C12H12CdN12 (P-1): calculated and measured properties

Volume: calculated: r2SCAN+rVV10 10.91 Å³/atom | measured: 11.64 Å³/atom (193 K, diffraction)